Computed values

S1 Te3 W1 Zr1 (P3m1, No. 156) | rev-vdW-DF2 | C44: 15.92 GPa | Poisson's ratio (Hill): 0.251
Cd4 S3 Te3 Zn2 (Cm, No. 8), (001) biaxial strain, ε = +1% | GW (G0W0 from r2SCAN) | computed energy gap: 1.16 eV
C1 Cr1 Mn1 Sc2 Si2 (Cm, No. 8), Cm site ordering, fraction of unlike pairs = 100% | GGA-PBEsol | net magnetic moment μ: 0.05 μ_B/atom
Al1 O4 W1 (C2/m, No. 12), +3% (100) biaxial strain, out-of-plane dimension fixed | DD-r2SCANH | computed energy gap: 2.56 eV
Al1 Fe1 Sn1 (I4mm, No. 107) | GGA-PBEsol | C12: 100.1 GPa | C13: 105.3 GPa | C33: 168.8 GPa | C44: 91.29 GPa | largest local magnetic moment (spin contribution): 1.172 μB | Poisson's ratio (Hill): 0.293
Al1 Ga1 K4 Li2 P4 (I222, No. 23) | r²SCAN | effective mass of electrons: 0.68 m₀
Br5 Cl1 Rb2 Sn1 (I4mm, No. 107) | optB88-vdW | computed smallest direct gap: 0.942 eV
TaCoNiAl (F-43m) | HSE (remark: doubtful: a missing or small moment may come from starting with too little spin, or none) | mean atomic volume: 12.8 A^3/atom
Br9 C7 N1 (Fdd2, No. 43) | HSE06+D3(BJ) | computed smallest direct gap: 4.024 eV
Ir2 Ru1 Zr1 (P4/mmm, No. 123) | optB88-vdW (remark: without LO-TO splitting) | maximum zone-center phonon frequency (no LO-TO splitting): 216 cm-1
TiCr2Pt9 (P4/mmm) | MACE-MPA-0 (machine-learned potential) | ΔHf: -0.47 eV per atom
La2Te2S (R-3m) | r2SCAN+D3(BJ) | effective mass of electrons: 0.58 m₀
Ti2GaAl3 (R-3m) | AM05 | mean atomic volume: 15.5 A^3/atom
Hg3ZnTe4 (Amm2) | HSE | mean atomic volume: 33.6 A^3/atom
Sc2S3 (R-3m) | DFT-LDA | computed smallest direct gap: 1.937 eV; vs experimental value: Sc2S3 (Fddd): band gap 2.53 eV (powder, diffuse reflection spectroscopy)
As1 Cd1 Ge1 P1 (I212121, No. 24) | PBEsol+D3 (remark: doubtful: it includes the strain energy of another functional's geometry) | ΔHf: -0.06 eV per atom